Li2GeO3 in Cmc21 by optB86b-vdW -> volume 10.7 Å³/atom [measured: volume 10.66 Å³/atom (diffraction)]